* Li6Nb4Mn5H30 (space group No. 82), (211) slab, without spin polarization: r²SCAN surface energy 0.95 J/m²
* Nb2V3Ge (space group No. 166), (01-15) slab: PBEsol work function 4.19 eV
* CuFeO(AsO4) (space group C2/c): HSE06 formation energy -1.26 eV per atom
* ZnGaF3 (space group No. 167): HSE06 calculated band gap 4.72 eV
* YAg3PdO4 (space group No. 62): r²SCAN magnetic moment 0.00 μB per atom
* MoPO4 (space group No. 74): r²SCAN+U largest atomic moment 1.78 μB, magnetisation 0.00 T, lead of parallel spins over the best other order -40 meV per magnetic atom
* SrLaCuRuO6 (space group No. 7): r²SCAN+U magnetic moment 0.00 μB per atom
* Ga3SbAs2 (space group No. 131): r²SCAN+rVV10 magnetic moment 0.00 μB per atom
* Ca2WAl (space group No. 63): r²SCAN volume 29.4 Å³ per atom
* KNa2Sb (space group No. 164), (0001) slab: r²SCAN ionization energy 1.90 eV
* PdS2O7 (space group No. 87): vdW-DF-cx formation energy -1.02 eV per atom
* LiMnF4 (space group No. 109): r²SCAN+U formation energy -2.94 eV per atom
* Mn2Rh2S5 (space group No. 194): r²SCAN+rVV10 magnetic moment 0.00 μB per atom
* CsCl-type HfN: r²SCAN volume 11.0 Å³ per atom; vs experiment: HfN (Fm-3m): volume 11.53 Å³/atom (diffraction)
* CsAuHg (space group No. 62): r²SCAN density 7.54 g/cm³, energy above competing phases 54 meV/atom, cohesive energy 1.79 eV/atom
* Ba2Fe3O6(O2) (space group No. 121), (100) slab: r²SCAN surface energy 0.73 J/m²
* Nb2VO6 (space group No. 136): r²SCAN+U density 5.32 g/cm³, energy above competing phases -20 meV/atom
* Ti3VMn2C (space group No. 216): r²SCAN volume 13.6 Å³ per atom
* La5RuPb3 (space group No. 193): r²SCAN density 8.08 g/cm³, cohesive energy 4.50 eV/atom, states at Fermi level 0.712 per eV per atom
* WSe3 (space group P2): r²SCAN+rVV10 density 6.62 g/cm³, energy above competing phases 49 meV/atom, cohesive energy 4.54 eV/atom
* pyrite PtN2: r²SCAN magnetic moment 0.00 μB per atom
* NiFeHfO5 (space group No. 33): r²SCAN+U volume 11.0 Å³ per atom
* Fr3KPt2BiSb3 (space group No. 6), (20-1) slab: r²SCAN+rVV10 (remark: may be polar) surface energy 0.33 J/m²
* LiCu2VO4 (space group No. 121): r²SCAN+U+rVV10 bulk modulus 102 GPa
* Cd6BeCoCr16S32 (space group No. 156): HSE06 calculated band gap 1.85 eV
* Rb13Fe17O32 (space group No. 146): r²SCAN+U density 4.00 g/cm³, energy above competing phases 47 meV/atom, states at Fermi level 0.20 per eV per atom
* Mn13O16(PO4)2 (space group No. 120): r²SCAN+U magnetic moment 1.36 μB per atom
* FeSc2TaS6 (space group No. 157): r²SCAN+rVV10 magnetic moment 0.00 μB per atom
* Li2GeIrO6 (space group No. 146): r²SCAN (remark: the magnetic order is undecided) largest atomic moment 1.06 μB, magnetisation 0.00 T
* SrSc2IrO6 (space group No. 62): r²SCAN volume 12.5 Å³ per atom
* Fr2SbH (space group No. 107): r²SCAN+rVV10 bulk modulus 10 GPa
* SnIrTeSe6 (space group No. 149): r²SCAN+rVV10 formation energy -0.29 eV per atom